{"compound": "SbPN2Cl4", "space_group": "#8", "method": "LDA", "electron effective mass [mₑ]": 1.30}
{"compound": "cubic PZO", "space_group": "#221", "system": "lattice fixed to that of BaZrO3", "method": "HSEsol", "calculated min. direct gap [eV]": 3.382}
{"compound": "Cd4Hg2STe5", "space_group": "#156", "system": "uniaxial [0001] strain of +1%", "method": "LDA", "volume [Å³/atom]": 32.2}
{"compound": "InBAsSb", "space_group": "#156", "method": "PBE+D3", "remark": "without LO-TO splitting", "ω_max(Γ) [cm⁻¹]": 570}
{"compound": "D03 Mg3La", "method": "PET-MAD-S 1.6 (machine-learned potential)", "lowest zone-center optical phonon frequency (negative if imaginary) [cm⁻¹]": 164.2}
{"compound": "CeMgBiSb", "space_group": "#129", "method": "r2SCAN+rVV10", "DOS near E_F (about ±0.2 eV) [states/eV per atom]": 1.316, "spin polarization near E_F [%]": 86.07, "largest local magnetic moment (spin contribution) [μ_B]": 1.198}
{"compound": "Ta2O5 (tantala)", "space_group": "#59", "system": "ε_biax = +2.25% in the (001) plane", "method": "GLLB-SC", "calculated bandgap energy [eV]": 4.40, "experiment": "unstrained Ta2O5 (Amm2): band gap = 4.0 eV (powder, diffuse reflectance)"}
{"compound": "LiAgClBr", "space_group": "#123", "system": "ε_biax = -2.4% in the (100) plane", "method": "MACE-MPA-0 (machine-learned potential)", "volume [Å³/atom]": 21.7}
{"compound": "Au3Ag3Sn2", "space_group": "#6", "method": "PET-OMat-S (machine-learned potential)", "formation enthalpy [eV per atom]": 0.03}
{"compound": "L10 AuCu", "space_group": "P4/mmm", "system": "-1% biaxial strain in the (001) plane", "method": "r²SCAN", "remark": "doubtful", "average Fermi velocity [10⁵ m/s]": 10.42, "E(ε) − E(0) [meV atom⁻¹]": 1.290}
{"compound": "MnZn2Bi2O8", "space_group": "#14", "method": "PBE+U", "formation enthalpy [eV per atom]": -1.50}
{"compound": "ordered Na0.5Li0.5H", "space_group": "#123", "system": "ε_biax = -2% in the (001) plane", "method": "PET-OMAD-S+D3(BJ) (machine-learned potential)", "E(ε) − E(0) [meV atom⁻¹]": 2.309, "average of the two in-plane principal stresses (tension taken as positive) [GPa]": -1.937}
{"compound": "CoTe (cobalt(II) telluride)", "space_group": "#63", "method": "GGA-PBEsol", "volume [Å³/atom]": 16.7}
{"compound": "Ag (silver)", "method": "vdW-DF", "DOS near E_F (about ±0.2 eV) [states/eV per atom]": 0.279, "average Fermi velocity [10⁵ m/s]": 14.12, "direction-averaged ω_p [eV]": 8.914, "(ρλ)_avg over directions [10⁻¹⁶ Ω m²]": 9.016, "experiment": "plasma energy = 9 eV"}
{"compound": "In3BP4", "space_group": "P-43m", "method": "GW (G0W0@PBE)", "calculated bandgap energy [eV]": 0.83}
{"compound": "BaC8", "space_group": "#70", "method": "PET-OMAD-S (machine-learned potential)", "formation enthalpy [eV per atom]": -0.13}
{"compound": "FeAg7As4", "space_group": "#15", "method": "GGA-PBE", "formation enthalpy [eV per atom]": 0.12}
{"compound": "VH2 (vanadium dihydride)", "space_group": "#225", "system": "lattice fixed to that of TiH2", "method": "r²SCAN", "net magnetic moment μ [μB per atom]": 0.57}
{"compound": "B2 ZrRu", "space_group": "#221", "method": "GGA-PBE", "DOS near E_F (about ±0.2 eV) [states/eV per atom]": 0.300, "average Fermi velocity [10⁵ m/s]": 6.796}
{"compound": "PbSi3C3Sn", "space_group": "#156", "method": "r2SCAN+rVV10", "volume [Å³/atom]": 16.0}
{"compound": "Ag3Co3Sn2", "space_group": "#160", "system": "alternating spin-up and spin-down (10-10) planes", "method": "GGA-PBE", "ρ [g cm⁻³]": 9.645, "average distance from each atom to its closest neighbor [angstrom]": 2.669}
{"compound": "pyrite-type cobalt ditelluride", "method": "rev-vdW-DF2", "formation enthalpy [eV per atom]": -0.20, "experiment": "CoTe2 (Pnnm): formation enthalpy = -19.5 kcal/mol (measured at 603-723 K, corrected to 298 K with estimated heat capacity change, emf cell)"}
{"compound": "ordered Sn0.125Ge0.125Si0.75", "space_group": "#111", "system": "+2.25% axial strain along [110] at fixed cross-section", "method": "GGA-PBE", "average distance from each atom to its closest neighbor [angstrom]": 2.436, "shortest Ge–X distance (X in the first shell) [angstrom]": 2.450, "longest Ge–neighbour distance in the first coordination sphere [angstrom]": 2.467}
{"compound": "ordered Ge0.5Si0.5O2", "space_group": "#31", "method": "revTPSS", "calculated bandgap energy [eV]": 3.12}
{"compound": "orthorhombic platinum silicide", "space_group": "#62", "system": "+1.6% axial strain along [001] at fixed cross-section", "method": "GGA-PBE", "DOS near E_F (about ±0.2 eV) [states/eV per atom]": 0.243, "E(ε) − E(0) [meV atom⁻¹]": 3.271, "uniaxial stress (tension positive) [GPa]": 4.160}
{"compound": "ZnGeN2 (zinc germanium nitride)", "space_group": "#166", "system": "ε_biax = +1.5% in the (10-10) plane, all other strains zero", "method": "PET-OMAD-S (machine-learned potential)", "remark": "without LO-TO splitting", "ω_max(Γ) [cm⁻¹]": 593, "experiment": "unstrained ZnGeN2 (Pna21): highest zone-centre phonon = 785.9 cm⁻¹ (single crystal, polarized micro-Raman)"}
{"compound": "ordered Mg0.25Zn0.75O", "space_group": "#156", "system": "ε_biax = +1% in the (0001) plane", "method": "LDA", "electron effective mass [mₑ]": 0.19}
{"compound": "CdSnHg2Se4", "space_group": "#47", "system": "ε_biax = -4.5% in the (001) plane", "method": "vdW-DF-cx", "remark": "doubtful: the k-mesh, or the interpolation on it, may be too coarse", "DOS near E_F (about ±0.2 eV) [states/eV per atom]": 0.193}
{"compound": "Ti5NbN6", "space_group": "C2/m", "system": "+1.5% biaxial strain in the (001) plane", "method": "GGA-PBEsol", "volume [Å³/atom]": 9.7}
{"compound": "ordered PbGe0.5Si2.5", "space_group": "#35", "system": "uniaxial [001] strain of +1.6%", "method": "LDA", "E(ε) − E(0) [meV atom⁻¹]": 1.431, "uniaxial stress (tension positive) [GPa]": 1.202}
{"compound": "Mg4MnO5", "space_group": "#166", "system": "uniaxial [0001] strain of +0.8%", "method": "PBE+U", "largest local magnetic moment (spin contribution) [μ_B]": 4.529}
{"compound": "BaBiSe2Br", "space_group": "#107", "method": "PBE+D3(BJ)", "lowest zone-center optical phonon frequency (negative if imaginary) [cm⁻¹]": 17.80}